{"compound": "Mg₂ScPd₃ intermetallic", "space_group": "P4/mmm", "system": "-1.5% uniaxial strain along [110]", "method": "DFT (r2SCAN)", "remark": "doubtful", "energy difference ΔE with respect to the unstrained lattice [meV per atom]": 1.764}
{"compound": "LaSc₂Zn intermetallic", "space_group": "P4/mmm", "method": "hybrid DFT (HSE06)", "density of states within about 0.2 eV of the Fermi energy [states/eV per atom]": 0.671}
{"compound": "BaCaAs2", "space_group": "P-6m2", "system": "-2% uniaxial strain along [1-100]", "method": "DFT (LDA)", "energy difference ΔE with respect to the unstrained lattice [meV per atom]": 2.096, "σ (uniaxial, tension positive) [GPa]": -1.120}
{"compound": "iridium nickel silicide Ir₄NiSi₂", "space_group": "R3̄m", "method": "DFT (r2SCAN)", "density of states within about 0.2 eV of the Fermi energy [states/eV per atom]": 0.554}
{"compound": "zinc yttrium scandium carbide ZnY₂ScC", "space_group": "P4/mmm", "method": "PET-MAD-S 1.6 (machine-learned potential)", "G_H [GPa]": 53.50, "polycrystalline Young's modulus (Hill) [GPa]": 131.4, "elastic modulus C11 [GPa]": 161.1, "elastic modulus C12 [GPa]": 28.22, "elastic modulus C13 [GPa]": 41.24, "elastic modulus C33 [GPa]": 185.0}
{"compound": "Se₂Te", "space_group": "C2", "method": "vdW-DF", "V/N [Å^3/atom]": 34.8}
{"compound": "niobium titanium silicide NbTiSi₂", "space_group": "Pmn2₁", "method": "DFT (PBEsol)", "intrinsic resistivity at 300 K [μΩ·cm]": 28.1}
{"compound": "lanthanum scandate (LaScO₃)", "space_group": "P6₃/mmc", "method": "hybrid DFT (HSE06)", "calculated VBM–CBM gap [eV]": 4.92, "experiment": "LaScO3 (Pnma): band gap = 6.0 eV (onset of optical conductivity)"}
{"compound": "Ta₃Nb₅Pt₂ intermetallic", "space_group": "Amm2", "method": "MACE-MPA-0 (machine-learned potential)", "K_0 [GPa]": 197}
{"compound": "SrZnInGa₂ intermetallic", "space_group": "Imm2", "method": "optB88-vdW", "formation enthalpy [eV atom⁻¹]": -0.38}
{"compound": "palladium lead fluoride PdPbF₆", "space_group": "R3̄", "method": "HSE12s+SOC", "remark": "doubtful: it relaxed to a cell whose proportions differ from the given one's by over 8%", "K_0 [GPa]": 5}
{"compound": "W₅Au intermetallic", "space_group": "Cmmm", "method": "r²SCAN+SOC", "formation enthalpy [eV atom⁻¹]": 0.30}
{"compound": "BaCaPtAl intermetallic", "space_group": "R3m", "method": "SevenNet-l3i5 (machine-learned potential)", "elastic modulus C44 [GPa]": 0.73, "VRH Poisson's ratio": 0.286, "speed of sound (longitudinal, polycrystalline) [km s⁻¹]": 1.704, "transverse wave speed c_T in a polycrystalline solid [km s⁻¹]": 0.932, "elastic-constant Debye temperature T_D [K]": 94.93}
{"compound": "strontium chromium niobium oxide Sr₂CrNbO₆", "space_group": "C2/m", "system": "at 2 GPa", "method": "hybrid DFT (HSE06)", "remark": "not the ground state", "calculated VBM–CBM gap [eV]": 3.25, "experiment": "Sr2CrNbO6 (Fm-3m) at ambient pressure: band gap = 2.36 eV (diffuse reflectance)"}
{"compound": "Cs₂H₆KN₃", "space_group": "Cm", "method": "DFT (PBEsol)", "remark": "doubtful", "m_h* (harmonic average over directions) [m₀]": 3.388}
{"compound": "copper scandium aluminum selenide Cu₂ScAlSe₄", "space_group": "I4̄2m", "system": "+1.5% biaxial strain in the (001) plane", "method": "hybrid DFT (HSE06)", "calculated VBM–CBM gap [eV]": 2.28}